First-principles data

## Zr2CrWTa4C8 in P-1, +3% biaxial strain in the (001) plane, other dimensions held
DFT-HSE06 results
magnetic moment: 0.15 μB per atom

## scandium chromium iron carbide (ScCrFe2C) in P4/mmm
DFT-r2SCAN results
magnetic moment: 1.16 μB per atom

## La2Ni4CoSi3 in P-4m2, +1.8% shear strain between [100] and [001]
DFT-PBEsol results
magnetic moment: 0.21 μB per atom

## CoPt3 intermetallic in P4/nmm
DFT-HSE06 results
magnetic moment: 0.87 μB per atom
experimental value: Co0.25Pt0.75 (Pm-3m): saturation moment per atom 0.7 μB

## MnRuZn4 intermetallic in Immm
DFT-r2SCAN results
remark: not the ground state
magnetic moment: 0.68 μB per atom

## hexagonal GdPdAl
LDA+U results
magnetic moment: 2.43 μB per atom

## Co2Ag2Cu3 intermetallic in R3m
DFT-PBEsol results
magnetic moment: 0.47 μB per atom

## stannite copper manganese tin sulfide
SCAN results
magnetic moment: 0.62 μB per atom
experimental value: saturation moment per atom 0.5875 μB (in a saturating field, 1.4 K, vibrating-sample magnetometry)

## Zr4Cr3C2N5 in R3m
DFT-r2SCAN results
magnetic moment: 0.55 μB per atom

## Sc4ZrFe5 in P4/mmm, at 6 GPa
r2SCAN+rVV10 results
remark: doubtful
magnetic moment: 0.72 μB per atom

## fcc cobalt, -1% uniaxial strain along [001]
WC results
magnetic moment: 1.63 μB per atom
experimental value: unstrained Co (fcc, Fm-3m): saturation moment per atom 1.7 μB (approximate value)

## vanadium molybdenum sulfide (VMo2S4) in C2/m, +1.2% uniaxial strain along [001]
DFT-r2SCAN results
magnetic moment: 0.37 μB per atom

## lithium manganese bismuth oxide (LiMnBiO) in Pmma
DFT-PBEsol results
magnetic moment: 0.00 μB per atom

## VHf2SeS5 in Cm, at 2 GPa
rVV10 results
magnetic moment: 0.11 μB per atom

## strontium nickel nitride (Sr3NiN3) in Cmcm
DFT-HSE06 results
magnetic moment: 0.00 μB per atom

## Co5PtCu intermetallic in I4mm
DFT-r2SCAN results
magnetic moment: 1.36 μB per atom

## LiSmSe2 in R-3m
mBEEF results
magnetic moment: 1.25 μB per atom

## CoCu3 intermetallic in Pm-3m, spins tetrahedral
DFT-r2SCAN results
magnetic moment: 0.00 μB per atom

## HfFe4Al8 intermetallic in I4/mmm, at 5 GPa
PBEsol+SOC results
magnetic moment: 0.35 μB per atom

## UPt2Si2 in P4/nmm
DFT-r2SCAN results
magnetic moment: 0.48 μB per atom

## LaCo2P in Cmmm, spins alternating (100) planes
DFT-r2SCAN results
magnetic moment: 0.00 μB per atom

## infinite-layer LaNiO2, at 10 GPa
HSEsol results
magnetic moment: 0.24 μB per atom

## TiIrCoCu in F-43m
PBEsol+SOC results
magnetic moment: 0.12 μB per atom

## vanadium hafnium sulfide (VHfS4) in I-4, spins alternating (110) planes
HSE12s results
magnetic moment: 0.00 μB per atom